DFT results

According to PBEsol, the (10-10) surface plane of wurtzite InSb (t_film = 4.0 Å) has a mean distance to the nearest neighbour of 2.804 Å, a distance between the film's outermost nuclei of 2.235 Å and a shortest distance between two atoms of 2.804 Å.

At the PW91 level, TaMn (Cmmm) shows a net magnetic moment of 0.35 μB per atom.

According to vdW-DF, Li4Sc2BiSbS8 (P-1) has a volume of 20.7 Å³ per atom.

According to r2SCAN, a Pt_Pd center (site 4 of 4) in Ba2Pd7Hg3O14 (C2/m) (1 out of 7) (remark: doubtful: it includes the strain energy of another functional's geometry) has a substitution energy of -0.15 eV.

According to LDA, a Ga_Si center (10-fold site) in CoNiSi4 (R-3m) (1 out of 16) has a density of states within about 0.4 eV of the Fermi level of 0.218 states/eV per atom.

According to PBE, a neutral N vacancy (next to 1 Al) in In7AlN8 (P-42m) (32-atom cell, from the pure elements) has a formation energy of 1.61 eV.

According to PBE, the (110) surface plane of Heusler TiCo2Sn (t_film = 8.6 Å) has a calculated band gap of 0.00 eV.

At the MACE-MPA-0 (machine-learned potential) level, the (11-20) surface plane of ordered Mg0.5Zn0.5O (P3m1) (t_film = 8.2 Å) shows a surface energy of 1.14 J/m².

According to RPBE, the (110) surface of Li2GeO3 (Cmc21) (4.8 Å film) has an ionization potential of 5.41 eV.

At the PBE level, Bi2TaNb3Ge4Sb2 (I4mm) shows a volume of 20.4 Å³ per atom.

Experiment gives CrReO4 (C2/m) an ordered moment of 1.91 μB (for Cr, 2 K, neutron powder diffraction). According to PBEsol, CrReO4 (P-43m) (remark: doubtful: differences from other cells or methods may come from unequal k-meshes, smearings or other settings) has a largest spin moment on one atom of 2.923 μB.

According to PBEsol, a 2D form of Si3H has a lattice constant a of 3.824 Å and a height between the outermost atoms of 10.07 Å.

At the r2SCAN level, a (010) surface slab of TiPtSi2 (thickness ≈ 9 Å, indices referred to the ordered cell) shows a density of states within about 0.2 eV of the Fermi level of 0.496 states/eV per atom.

At the r2SCAN+D3(BJ) level, a 2D form of ordered WSe1.75S0.25 (R3m) (1L) (remark: doubtful) shows an ionization potential of 5.29 eV.

According to LDA, the (001) surface of YNbO4 (P2/c) (5.3 Å film) (remark: doubtful: it includes the strain energy of another functional's geometry) has a surface energy of 1.39 J/m².

At the PBEsol level, a neutral Si vacancy in Ge3Si (P3m1) (36-atom cell) shows a mean outward shift of the defect site's first shell of neighbours of -0.257 Å and a largest shift of a host atom of 0.529 Å.